Simulation summary

orthorhombic perovskite lanthanum manganite / optB86b-vdW / magnetic moment per atom 0.78 μB per atom
Zn₂SnGeN₄ (space group Pc, no. 7) / PBE / hole conductivity effective mass (directional harmonic mean) 0.273 m0
InAlAsSb (space group Pm), +0.75% uniaxial strain along [100] / r2SCAN / volume 28.9 Å³/atom
PdPt₃Ge₂Si₂ (space group Pm, no. 6) / LAK / calculated E_gap 0.00 eV
Ga₅Sb₄As (space group R3m, no. 160) / PBE (remark: doubtful: it includes the strain energy of another functional's geometry) / ΔEf -0.17 eV per atom
intermetallic In₂AlBi₃ (space group P3m1, no. 156) / PBEsol (remark: without LO-TO splitting) / top zone-centre optical mode 270 cm⁻¹
B₃Al₅N₈ (space group Pm, no. 6) / PBE / effective mass of electrons 0.85 m0
SrPbZrTiO6 (space group Pmm2), +3% uniaxial strain along [001] / PBE / calculated minimum direct band gap 2.802 eV
SiGe (space group P3m1, no. 156), under biaxial strain of +1% in the (0001) plane / GFN1-xTB (tight binding) / volume 23.4 Å³/atom
YNbO4 (space group P-4m2) / GW (G₀W₀@PBE) / calculated minimum direct band gap 3.272 eV; vs experimental value: YNbO4 (C2/c): band gap 4.4 eV (transmittance)
Si₇Ge₃Sn₄ (space group R3m, no. 160), under an applied pressure of 3 GPa / PBEsol / volume 23.3 Å³/atom
iron zirconium silicide Fe₂ZrSi₂ (space group I4/mmm, no. 139), under biaxial strain of -2.4% in the (001) plane / PBEsol / volume 13.2 Å³/atom
NiI₂ (nickel iodide), 2D sheet / LDA (remark: without LO-TO splitting) / top zone-centre optical mode 178 cm⁻¹
2H-silicon carbide (space group P6₃mc, no. 186), under biaxial strain of +2.4% in the (101̄0) plane / GFN1-xTB (tight binding) / volume 11.7 Å³/atom; vs experimental value: unstrained SiC (P63mc): volume 10.34 Å³/atom (diffraction)
Y₂Se₃ (yttrium(III) selenide), 2D sheet / PBE / valence band maximum below the vacuum level 6.65 eV
GeSi₃O₈ (space group C2/m, no. 12), under biaxial strain of +1% in the (100) plane / PBEsol / volume 8.3 Å³/atom